Formula  Symmetry  System  Theory  Remark  Result  observed
hexagonal FeGe  -  (10-10) facet, 10.0 Å thin film  DFT-PBE  -  E<sub>vac</sub> − E<sub>F</sub> 4.39 eV  -
A15 Ti<sub>3</sub>Hg  Pm-3n  neutral mercury monovacancy, 32 atoms per supercell  RPBE  -  average DOS within approximately ±0.4 eV of the Fermi level 1.254 states/eV per atom  -
GeSi<sub>11</sub>  P3m1  phosphorus substituting for silicon (site 3 of 11), on 1 of 44 sublattice sites  DFT-PBE  doubtful  M<sub>tot</sub> per cell 0.010 μB; largest local spin magnetic moment μ<sub>spin</sub> 0.000 μB  -
SnGe<sub>2</sub>Si<sub>3</sub>N<sub>8</sub>  Pm  -  PET-OMat-S (machine-learned potential)  -  formation energy from the elements -0.51 eV atom⁻¹  -
Sn2SSeTe2  No. 156  Sn_Te× defect (site 2 of 2), 24-atom supercell, referenced to the pure elements  SCAN  doubtful: it includes the strain energy of another functional's geometry  E<sub>f</sub> 0.00 eV  -
rock-salt AlAs  -  (1 1 0) facet, 13.0 Å thin film  optB88-vdW  -  calculated band gap 0.00 eV  bulk AlAs (F-43m): band gap = 2.16 eV
B20 RuGe  -  -  DFT-PBEsol  -  mean atomic volume 14.1 Å3/atom  -
ZrTiN  Cmmm  (1 0 0) facet, 6.9 Å thin film  r²SCAN+SOC  -  E<sub>vac</sub> − E<sub>F</sub> 3.62 eV  -